First-principles data

Calculations on magnetite (Fe3O4) with r²SCAN+D4 (remark: without LO-TO splitting) yield a highest Γ-point phonon frequency of 650 cm⁻¹. Experiment gives it a highest zone-centre phonon of 670 cm⁻¹ (cubic spinel (above Verwey transition), single crystal, 150 K, polarized Raman scattering).